Calculated properties

formula, space group, case, theory, volume [Å³ per atom], observed
In2ZnCu2Se3S2, Cm, -, r²SCAN, 22.8, -
GaAlZn2Ag2Te6, P1, -, HSE, 30.3, -
SnNa2Cl4F2, C2/m, -, r²SCAN, 21.3, -
GaZn2Au, P4/mmm, -, WC, 15.8, -
InCu5, C2/m, -, PET-OMat-S (machine-learned potential), 13.5, -
PdFe2Pt, P4/mmm, -, HSE, 14.1, -
Nb2O5, C2/m, +1% uniaxial strain along [001], PET-MAD-S 1.6 (machine-learned potential), 17.5, unstrained Nb2O5 (C2/m): volume = 14.64 Å³/atom (diffraction)
CrB-type NbB, Cmcm, -1.6% biaxial strain in the (001) plane, HSE, 11.0, unstrained NbB (Cmcm): volume = 11.39 Å³/atom (diffraction)